First-principles data

tetragonal BaTiO3 (P4mm); RPBE; V/N: 14 Å3/atom [experiment: volume = 12.86 Å³/atom (diffraction)]
monoclinic InGa<sub>4</sub>AlSb<sub>6</sub> (Cm); PBEsol; calculated bandgap: 0.0 eV
orthorhombic PdCoSi<sub>2</sub> (Pmc2<sub>1</sub>); r2SCAN; density of states within about 0.2 eV of the Fermi energy: 0.273 states/eV per atom
GaAsS₂Se₂ (Pm); PBEsol (remark: doubtful: it includes the strain energy of another functional's geometry); formation enthalpy: -0.1 eV/atom
W2MoSi6 (C222), +2.4% biaxial strain in the (100) plane; PBEsol; maximum first-shell Si–neighbour separation r<sub>max</sub>: 2.740 Å; lattice strain Δd/d<sub>0</sub> of the (100) planes: -1.135 %
Zr2PtNiSn2 (R3m); PBEsol; V/N: 20 Å3/atom
wurtzite InP (P63mc); PBE; VRH shear modulus G: 31.33 GPa; isotropic Young's modulus in the Voigt–Reuss–Hill (VRH) scheme: 80.19 GPa; single-crystal elastic constant C11: 106.0 GPa; single-crystal elastic constant C12: 43.19 GPa; single-crystal elastic constant C13: 31.43 GPa [experiment: InP (F-43m): shear modulus = 33 GPa, Young's modulus = 89 GPa]
tetragonal Cu<sub>2</sub>PbGeS<sub>4</sub> (I-4), under biaxial strain of -2.4% in the (001) plane; r2SCAN; electron band mass: 0.46 m₀
tetragonal cadmium fluoride (CdF<sub>2</sub>) (P4<sub>2</sub>/mnm); r2SCAN; V/N: 15 Å3/atom [experiment: CdF2 (Fm-3m): volume = 13.03 Å³/atom (diffraction)]
cubic Mg<sub>3</sub>ZnO<sub>4</sub> (Pm-3m), under biaxial strain of +1.6% in the (001) plane; PBE; ΔE vs. the undeformed cell: 3.829 meV per atom; average in-plane stress (tensile positive): 4.032 GPa
HfSnS<sub>2</sub>Se<sub>2</sub>, two-dimensional crystal, biaxial strain ε<sub>∥</sub> = -0.8%; PBE; density of states within about 0.2 eV of the Fermi energy: 0.136 states/eV per atom; ΔE vs. the undeformed cell: 1.342 meV per atom; mean in-plane stress (σ<sub>xx</sub> + σ<sub>yy</sub>)/2 (negative in compression): -0.611 N/m
hexagonal YInH<sub>6</sub>O<sub>6</sub> (P-6); PBE; electron band mass: 0.39 m₀
monoclinic W<sub>2</sub>SiGe (C2/m); PBEsol (remark: doubtful: it relaxed to a cell whose proportions differ from the given one's by over 8%); calculated bandgap: 0.0 eV
SiGe (R-3m), -1% uniaxial strain along [11-20]; PBEsol; V/N: 21 Å3/atom
tetragonal AgPb<sub>3</sub> (I4/mmm), under biaxial strain of +1.5% in the (100) plane; PBE; density of states within about 0.2 eV of the Fermi energy: 0.412 states/eV per atom; mean Fermi speed: 9.903 10⁵ m/s; ΔE vs. the undeformed cell: 0.247 meV per atom; average in-plane stress (tensile positive): 0.254 GPa
TiAl2 (Cmmm), +1.5% biaxial strain in the (001) plane; PBEsol; V/N: 16 Å3/atom [experiment: unstrained TiAl2 (Cmmm): volume = 16.09 Å³/atom (diffraction)]
hexagonal chromium disilicide, uniaxially strained by +3% along [0001]; PBE; V/N: 12 Å3/atom [experiment: unstrained CrSi2 (P6422): volume = 12.02 Å³/atom (diffraction)]
tetragonal Na<sub>2</sub>TaNbO<sub>6</sub> (P4/mmm); MACE-MPA-0 (machine-learned potential); bulk modulus: 183 GPa
hexagonal germanium dioxide (GeO<sub>2</sub>) (P6<sub>2</sub>22), using the TiO<sub>2</sub> cell parameters; HSE06; calculated direct band gap: 3.326 eV [experiment: unstrained GeO2 (rutile, P42/mnm): band gap = 4.68 eV (10 K, optical absorption)]
Zn6SSe5 (Cm); r2SCAN; electron band mass: 0.14 m₀
TiVO4 (I-4m2); PET-OMat-S (machine-learned potential); min. optical phonon freq. at Γ (imag. as negative): 87.62 cm-1
α-quartz silica, under biaxial strain of +1.2% in the (0001) plane; revPBE; electron band mass: 0.51 m₀ [experiment: SiO2 (amorphous): electron mass = 0.5 m_e (film, tunnelling effective mass, thermally grown thin oxide, Fowler-Nordheim tunnelling)]
Sn2GeSi (P-4m2), -1% uniaxial strain along [110]; PBEsol; ΔE vs. the undeformed cell: 0.483 meV per atom; uniaxial tensile stress (negative in compression): -0.536 GPa
Mg6SnAs (Amm2); PET-OMat-S (machine-learned potential) (remark: without LO-TO splitting); highest phonon wavenumber at q = 0 (without LO–TO splitting): 281 cm-1
tetragonal Ru<sub>2</sub>IrCuAl<sub>2</sub> (P4/mmm); PBE; formation enthalpy: -0.4 eV/atom
ZnMg (P4/mmm); PET-OMAD-S (machine-learned potential) (remark: doubtful; without LO-TO splitting); highest phonon wavenumber at q = 0 (without LO–TO splitting): 216 cm-1
tetragonal Ti<sub>2</sub>Ru<sub>3</sub>RhAl<sub>2</sub> (P4/mmm), under biaxial strain of -2% in the (001) plane; SCAN; density of states within about 0.2 eV of the Fermi energy: 0.273 states/eV per atom
lead telluride (PbTe), two-dimensional crystal; HSE06; VBM depth below vacuum: 4.7 eV
monoclinic In<sub>2</sub>GaAs<sub>3</sub> (Cm); PBEsol; formation enthalpy: -0.2 eV/atom
orthorhombic AlB<sub>2</sub>N<sub>3</sub> (Imm2), +2.25% shear, axes [010] and [001]; GW (G0W0 from PBEsol); calculated bandgap: 4.5 eV
hexagonal LaMn<sub>3</sub>Ga<sub>2</sub> (P6/mmm); PBE; formation enthalpy: -0.2 eV/atom
ScCrO3 (R3c); HSE06; largest local spin magnetic moment μ<sub>spin</sub>: 2.898 Bohr magnetons [experiment: ScCrO3 (Pnma): ordered moment = 2.7 μB (for Cr, 1.5 K, neutron powder diffraction)]